Calculated properties

compound, space group, system, functional, remark, result, experimental value
trigonal In3GaTe2Se2, P3m1, -, PBE+D3(BJ), -, formation energy from the elements -0.38 eV per atom, -
MgZn2O3, Cmc21, Cmc21 order with 44% unlike pairs, DFT (PBEsol), -, calculated band gap E_g 1.41 eV, "MgZn2O3 (alloy, P63mc): band gap 3.99 eV (film, optical transmission)"
cubic TiC, -, -1% uniaxial strain parallel to [001], DFT (PBEsol), -, calculated band gap E_g 0.00 eV, -
orthorhombic HfGeW2O10, Pmm2, "-3% equibiaxial strain in (001), other strain components zero", DFT (PBEsol), -, mean biaxial stress (tension positive) -14.33 GPa, -
rhombohedral Ga7P6As, R3m, -, PET-MAD-S 1.6 (machine-learned potential), without LO-TO splitting, highest Γ-point phonon frequency 382 1/cm, -
MgCdSn2O6, R3, at 16 GPa, DFT (PBEsol), -, calculated minimum vertical band gap 2.077 eV, -
chalcopyrite LiGaTe2, I-42d, -, PET-MAD-S 1.6+D3(BJ) (machine-learned potential), -, average volume per atom 29.2 Å³/atom, -
HfZr2SiO8, C2/m, -1% uniaxial strain along [100], PET-OMat-S+D3(BJ) (machine-learned potential), -, ΔE vs. the undeformed cell 0.510 meV per atom; stress along the uniaxial loading direction (positive for tension) -1.394 GPa, -
hexagonal MoNbS4, P-6m2, (0001) plane strained biaxially by +1.2%, PBE+D3(BJ), -, lowest optical-branch frequency at the BZ center (negative for an imaginary mode) 28.40 1/cm, -
zinc-blende MgS, -, -, DFT (PBE), -, average volume per atom 23.6 Å³/atom, MgS (Fm-3m): volume 17.61 Å³/atom (diffraction)
rhombohedral In7GaAsSb7, R3m, -2.4% uniaxial strain parallel to [0001], DFT (PBE), -, mean strain normal to the load axis 0.578 %, -
trigonal LaLuO3, P3m1, -, MACE-MPA-0 (machine-learned potential), -, C11 169.3 GPa; C12 150.2 GPa; C13 74.77 GPa; C33 147.1 GPa; C44 49.54 GPa, -